DFT results

ScCuSn in R3m / r²SCAN / calculated band gap 0.0 eV
hexagonal CaPt₆B₃ in P-6m2, #187 / r²SCAN / density 13.27 g/cm³ / energy above competing phases 20 meV/atom / cohesive energy 6.00 eV/atom / states at Fermi level 0.31 per eV per atom
K3Nb3O6(BO3)2 in P31m / r²SCAN / bulk modulus 125 GPa
CsMnP in P4/nmm / r²SCAN / volume 28 Å³/atom; vs experimental value: volume = 26.67 Å³/atom (diffraction)
monoclinic Tl₃Fe₅O₉ in C2, #5 / r²SCAN / net moment 0.0 μB/atom
cubic Ta₃VC₄ in Pm-3m, #221, spin-restricted / r²SCAN / density 12.48 g/cm³ / cohesive energy 8.00 eV/atom / states at Fermi level 0.43 per eV per atom
CuGaTe2 in Pna21 / r²SCAN / net moment 0.0 μB/atom
orthorhombic ordered Zr₀.₅Ti₀.₅PtSi in Pmn2₁, #31 / r²SCAN / density 10.40 g/cm³ / energy above competing phases 14 meV/atom / cohesive energy 6.32 eV/atom / states at Fermi level 0.12 per eV per atom
trigonal Co₂AlSi₂ in P-3m1, #164 / LDA / energy of formation -0.7 eV/atom
hexagonal ZrBeC in P-6m2, #187 / PBEsol / energy of formation -0.7 eV/atom
hexagonal ScNi₂Ge in P6₃/mmc, #194 / r²SCAN / density 6.91 g/cm³ / energy above competing phases 27 meV/atom / cohesive energy 4.94 eV/atom / states at Fermi level 0.51 per eV per atom
MgCu2-type ZrFe₂ / r²SCAN / density 7.53 g/cm³ / energy above competing phases -81 meV/atom / cohesive energy 5.21 eV/atom / states at Fermi level 0.60 per eV per atom; vs experimental value: density = 7.69 g/cm³
rhombohedral AgNbCl₆ in R-3, #148 / HSE06 / calculated least direct gap 2.48 eV
MgSnN2 in R-3m / PBE / energy of formation -0.2 eV/atom
orthorhombic RbCuBr₃ in Pbcn, #60 / r²SCAN / energy of formation -1.1 eV/atom
orthorhombic BaCu₂SnSe₄ (BCTSe) in Ama2, #40 / r²SCAN+rVV10 / density 5.56 g/cm³ / energy above competing phases 4 meV/atom / cohesive energy 3.97 eV/atom; vs experimental value: density = 5.555 g/cm³ (orthorhombic, calculated from X-ray cell)
Ba2CuV2O8 in C2/m / r²SCAN+U / density 4.21 g/cm³ / energy above competing phases 29 meV/atom
tetragonal BaMgAsF in P4/nmm, #129 / HSE06 / calculated least direct gap 2.20 eV / density 4.56 g/cm³
triclinic Bi₂Si₂O₇ in P-1, #2, spin-restricted / r²SCAN / energy of formation -2.3 eV/atom
B2 MgTl in Pm-3m / r²SCAN / energy of formation 0.0 eV/atom; vs experimental value: formation enthalpy = -12 kcal/mol (298 K)
rhombohedral Sr₂CdWO₆ in R-3, #148 / r²SCAN+rVV10 / net moment 0.0 μB/atom
cubic NiZn₃ in Fm-3m, #225 / r²SCAN / net moment 0.0 μB/atom
monoclinic V₄C₃ in C2/c, #15 / r²SCAN / bulk modulus 229 GPa
monoclinic LiBO₂ (lithium metaborate) in P2₁/c, #14 / the RPA on the volume (on PBEsol's orbitals) / volume by the RPA 9.27 Å³ per atom; vs experimental value: volume = 9.26 Å³/atom (diffraction)